DFT results

- aluminum hydride (AlH$_3$) (R$\bar{3}$c, No. 167), uniaxially strained by +1% along [0001]: HSE06@PBE calculated direct band gap 3.272 eV; vs measured: unstrained AlH3 (R-3c): optical gap = 3.72 eV (powder, UV-vis diffuse reflectance absorption edge)
- potassium lanthanum hafnium oxide (KLaHf$_2$O$_6$) (Amm2, No. 38): PBE0@PBE calculated energy gap 6.19 eV